First-principles data

Crystal  Symmetry  System  experiment  Method  Remark  Result
SiCl₃  #148  (0001) in-plane biaxial strain of -2.4%, no out-of-plane cell relaxation  -  optB88-vdW  doubtful  effective mass of electrons 1.29 m_e
TiNb2Ir4Al  R-3m  -  -  DFT-PBEsol  without LO-TO splitting  maximum zone-center phonon frequency (no LO-TO splitting) 400 cm⁻¹
Ni₈Pd₂CoMn  #2  biaxially strained by +2.4% in the (001) plane  -  PET-OMat-S (machine-learned potential)  -  energy difference ΔE with respect to the unstrained lattice 13.00 meV/atom; mean biaxial stress (tension positive) 7.108 GPa
AlGaZn₂  #12  (001) in-plane biaxial strain of +2.4%, no out-of-plane cell relaxation  -  DFT-r2SCAN  -  mean NN distance 2.799 Å; minimum first-shell coordination distance d_min of Al 2.787 Å; longest Al–neighbour distance in the first coordination sphere 2.882 Å
B-tantalum(V) oxide  -  biaxially strained by -2% in the (100) plane  unstrained Ta2O5 (Pmmm): volume 12.73 Å³/atom (diffraction)  DFT-r2SCAN  -  atomic volume 11.7 Å3/atom
CuLiNaF₆  #149  -  -  N12  -  computed band gap Eg 0.00 eV
Sc4N2Te3  Pnma  +1.5% uniaxial strain along [100]  -  DFT-HSE06  -  lattice constant a 6.923 Å; b-axis length 11.17 Å; lattice parameter c 10.55 Å; D_calc 4.807 g/cm3; mean NN distance 2.336 Å; minimum first-shell coordination distance d_min of Sc 2.015 Å
CoRuCuAl2  P4mm  -  -  r2SCAN+rVV10  -  computed band gap Eg 0.00 eV
GaCo₉Sc₂  #123  -  -  DFT-HSE06  -  computed band gap Eg 0.00 eV
CoBaNaH₆  #216  -  -  DFT-PBEsol  -  arithmetic mean of the Voigt and Reuss shear moduli 16.80 GPa; Young's modulus (Voigt–Reuss–Hill average) 43.82 GPa; elastic modulus C11 67.08 GPa; elastic modulus C12 22.37 GPa; elastic modulus C44 13.86 GPa
Cu₂RhTi  #139  uniaxial strain ε = -3% along [100]  -  MACE-MPA-0 (machine-learned potential)  -  energy difference ΔE with respect to the unstrained lattice 3.008 meV/atom; uniaxial stress σ (positive in tension) -2.346 GPa
Ga₂PbAu₂  #194  -  -  DFT-r2SCAN  -  elastic modulus C11 95.60 GPa; elastic modulus C12 66.97 GPa; elastic modulus C13 61.59 GPa; elastic modulus C33 101.7 GPa; elastic modulus C44 15.17 GPa
C₂Cl₄N₃P  #63  1 GPa  -  GW (G₀W₀@PBEsol)  -  computed min. direct gap 5.843 eV
Pd₁₂V₂TiTa  #139  -  -  r2SCAN-L  -  mean density of states in a window of roughly ±0.4 eV centred on EF 0.530 states/eV per atom; maximum atom-resolved spin moment 1.761 μ_B
TiCs₂F₂Cl₄  #12  -  -  HSEsol  -  computed min. direct gap 3.529 eV; median optical excitation energy 10.83 eV
Hf2VCr2N5  R3m  -  -  DFT-r2SCAN  doubtful: it includes the strain energy of another functional's geometry  enthalpy of formation -1.33 eV/atom
Ti5C4N  Immm  +2.25% biaxial strain in the (010) plane  -  OFR2  -  mean density of states in a window of roughly ±0.2 eV centred on EF 0.204 states/eV per atom
RhPdSc₂  #123  -  -  PET-OMat-S (machine-learned potential)  without LO-TO splitting  maximum zone-center phonon frequency (no LO-TO splitting) 334 cm⁻¹
SnSc₂ZnN₄  #6  -  -  DFT-PBEsol  doubtful  hole effective mass (harmonic mean over directions) 1.619 m_e
Au₅AgCo  #160  -  -  DFT-r2SCAN  -  atomic volume 16.8 Å3/atom
InRu₄Nb₃  #166  -  -  DFT-HSE06  -  bulk modulus 245 GPa
carbon dioxide-III  #64  0.5 GPa  CO2 (cubic, Pa-3) at ambient pressure: density 1.56 g/cm³ (194 K)  HSE06+D3  -  lattice constant a 5.462 Å; lattice parameter c 6.468 Å; D_calc 1.695 g/cm3; mean NN distance 1.162 Å; minimum first-shell coordination distance d_min of O 1.162 Å; longest O–neighbour distance in the first coordination sphere 1.162 Å
TlAgMnSnI6  R3  -  -  MS2  -  effective mass of electrons 0.74 m_e
SrCo3O4  P4/mmm  -  -  PBEsol+DMFT  -  max. long-lived d moment (PM state) 2.867 μ_B; largest instantaneous d-shell magnetic moment 2.899 μ_B